First-principles data

Crystal	Symmetry	Case	Functional	Remark	Result	expt.
Rb2SBr4	I4/mmm	+4.5% shear strain between [100] and [001]	HSE06	-	mean NN distance 2.790 Å; smallest first-neighbour distance of rubidium 3.522 Å; longest center-to-vertex distance in the Rb coordination polyhedron 3.634 Å	-
Mo₁₂IrRh₃	#202	-	SevenNet-0 (machine-learned potential)	-	Voigt–Reuss–Hill shear modulus 71.48 GPa; Young's modulus (Voigt–Reuss–Hill average) 197.3 GPa; C11 447.6 GPa; C12 188.7 GPa; C44 46.94 GPa; Poisson's ratio from the Hill-averaged bulk and shear moduli 0.380	-
InGaPSb	#17	-	HSE06	-	theoretical Eg 0.50 eV	-
RuInO₄	#14	-1.5% biaxial strain in the (001) plane	PBEsol+DMFT	-	maximum PM-phase persistent d-shell moment 2.272 μ_B; largest instantaneous d-shell moment m_inst 2.615 μ_B	-
ordered In₀.₂₅Ga₀.₇₅N	#160	on the lattice of InAl3N4	r²SCAN	-	theoretical lowest direct bandgap 1.126 eV	In0.25Ga0.75N (alloy, wurtzite, P63mc): band gap = 2.71 eV (film, spectroscopic ellipsometry)
Co₃Pd₄Ni	#25	-0.5% uniaxial strain along [010]	HSE12s	-	net magnetic moment μ 1.15 μB per atom	-
MgMo5S8	F-43m	-	MACE-MPA-0 (machine-learned potential)	-	K0 132 GPa	-
BiCrI₆	#5	-	PBEsol+DMFT	-	maximum PM-phase persistent d-shell moment 3.340 μ_B; largest instantaneous d-shell moment m_inst 3.519 μ_B	-
lanthanum copper oxysulfide	#129	on the lattice of LaCuOSe	r²SCAN	-	electron effective mass 0.48 m_e	-
HfTi2Fe3Ir3Ga3	Imm2	-	r²SCAN	-	density ρ 12.45 g/cm3; mean NN distance 2.576 Å; lattice parameter a 4.257 Å; b lattice parameter 12.77 Å; c-axis length 6.027 Å; mean bond length between the Ir site and its 14 nearest neighbours 2.781 Å	-
InGaAl₅P₇	#160	-	r2SCAN+rVV10	-	theoretical lowest direct bandgap 1.894 eV	-
C₁₀H₂I₂O₂S₂	#14	-	CHGNet 0.3.0+D3(BJ) (machine-learned potential)	-	lowest zone-center optical phonon frequency (negative if imaginary) -74.28 cm^-1	-
Ca2TiRh3	R-3m	-	LDA	doubtful: it includes the strain energy of another functional's geometry	E_form -0.55 eV per atom	-
CaSn₂S₃	#164	at 4.5 GPa	r2SCANh+SOC	-	theoretical lowest direct bandgap 0.782 eV; optical transition energy (median) 3.934 eV	-
Ru2CoSi	F-43m	-	HSE06	-	E_form -0.27 eV per atom	-
Y6ScInN8	P2/m	-1.5% biaxial strain in the (100) plane, other dimensions held	HSE06	-	theoretical lowest direct bandgap 1.424 eV	-
ordered Mg₀.₅Cd₀.₅S	#115	-	SevenNet-0 (machine-learned potential)	-	C44 27.04 GPa; Poisson's ratio from the Hill-averaged bulk and shear moduli 0.347; aggregate compressional wave velocity VP 4.810 km s⁻¹; speed of sound (shear waves, polycrystal) 2.329 km s⁻¹; θD^el 268.0 K	-
Y₂CoNi₄Si₃	#115	-	r²SCAN	-	net magnetic moment μ 0.24 μB per atom	-
C₆BrI₂N₃O₆	#5	-	r2SCAN+D3(BJ)	-	theoretical Eg 2.08 eV	-
Ti4FeAl5	P4/mmm	-	GGA-PBEsol	-	lattice parameter a 2.817 Å; c-axis length 18.81 Å; density ρ 4.253 g/cm3; mean NN distance 2.698 Å	-
Ag2ZnSiSe2Te2	C2	-1% uniaxial strain along [100]	r²SCAN	-	longest center-to-vertex distance in the Ag coordination polyhedron 2.762 Å; average strain perpendicular to the loading direction 0.389 %	-
RuAsSe	#4	+1% biaxial strain in the (001) plane	r²SCAN	-	mean atomic volume 18.0 Å³ per atom	-
C₃₂H₃₀O₈S₂	#2	at 1.5 GPa	rVV10	doubtful	electron effective mass 3.66 m_e	-
LaAuSe	P4/nmm	-	HSE06	doubtful: it includes the strain energy of another functional's geometry	E_form -1.28 eV per atom	-
Cu2PtAl3	P4/mmm	-	TPSS	-	mean atomic volume 13.7 Å³ per atom	-
ReCo₂Si	#225	-	GGA-PBEsol	-	net magnetic moment μ 0.66 μB per atom	-
aluminum arsenate	#20	-	r²SCAN	-	directionally averaged hole effective mass (harmonic mean) 2.684 m_e; Voigt–Reuss–Hill shear modulus 24.98 GPa; Young's modulus (Voigt–Reuss–Hill average) 47.80 GPa; Poisson's ratio from the Hill-averaged bulk and shear moduli -0.043; aggregate compressional wave velocity VP 3.982 km s⁻¹	-
RaCrS2	P4/nmm	+3% biaxial strain in the (001) plane	HSE06	-	highest spin magnetic moment among all atomic sites 3.453 μ_B	-
V₃GaC	#63	at 1.5 GPa	r²SCAN	-	longest center-to-vertex distance in the C coordination polyhedron 2.022 Å; volume strain εV -0.779 %	-
Mn4SiC2As	P-6m2	-	GGA-PBEsol	not the ground state	lowest zone-center optical phonon frequency (negative if imaginary) 95.02 cm^-1	-
MgSn₂Se₃	#12	Imm2 order	GGA-PBEsol	doubtful: the gap is so narrow that the bands may be crossed or inverted	theoretical Eg 0.05 eV	-
C4H10N2O4	Pccn	-	LDA	-	theoretical lowest direct bandgap 5.125 eV	-